Simulation summary

[HSE06] MnPdTeO6 [P-31c]: calculated direct gap Eg^dir = 2.47 eV, calculated fundamental gap including spin–orbit effects = 2.45 eV
[HSE06] Sb3AsS6 [Cmc21]: calculated direct gap Eg^dir = 2.13 eV, calculated fundamental gap including spin–orbit effects = 2.07 eV, calculated Eg^dir (with SOC) = 2.11 eV
[HSE06] LiHgNpCl6 [P312]: calculated direct gap Eg^dir = 1.85 eV
[HSE06] CrTi2F9 [C2]: calculated direct gap Eg^dir = 2.71 eV
[r²SCAN] LiAcHf2N4 [Cmcm]: calculated direct gap Eg^dir = 0.68 eV, calculated fundamental gap including spin–orbit effects = 0.40 eV
[HSE06] C8HCsN4O2 [P-1]: calculated direct gap Eg^dir = 2.46 eV, calculated fundamental gap including spin–orbit effects = 2.43 eV
[HSE06] Cs2SeI4 [I4/mmm]: calculated direct gap Eg^dir = 2.47 eV, calculated fundamental gap including spin–orbit effects = 2.35 eV, calculated Eg^dir (with SOC) = 2.39 eV
[r²SCAN+rVV10] KSc5Se8 [C2/m]: calculated direct gap Eg^dir = 1.52 eV
[r²SCAN] pyrochlore Sn2Nb2O7: calculated direct gap Eg^dir = 1.25 eV, calculated fundamental gap including spin–orbit effects = 1.02 eV [experiment: band gap = 2.22 eV (pyrochlore, cubic, powder, UV-vis diffuse reflectance)]
[r²SCAN] La2ZrN2S2 [I4/mmm]: calculated direct gap Eg^dir = 1.03 eV
[HSE06] Na3SmDy2Se6 [C2/m] (remark: 4f levels left out): calculated direct gap Eg^dir = 3.07 eV
[HSE06] BiHgSbS4 [C2/m]: calculated direct gap Eg^dir = 1.68 eV, calculated fundamental gap including spin–orbit effects = 1.44 eV, calculated Eg^dir (with SOC) = 1.44 eV
[r²SCAN] Cu4Te5O12Cl4 [P4/n]: calculated direct gap Eg^dir = 1.51 eV, calculated fundamental gap including spin–orbit effects = 1.49 eV
[r²SCAN+rVV10] C5H12F5N2P [Cc]: calculated direct gap Eg^dir = 3.97 eV
[HSE06] AgI2 [P-1]: calculated direct gap Eg^dir = 1.57 eV, calculated fundamental gap including spin–orbit effects = 1.41 eV, calculated Eg^dir (with SOC) = 1.45 eV
[HSE06] MnNpBr6 [R-3]: calculated direct gap Eg^dir = 2.48 eV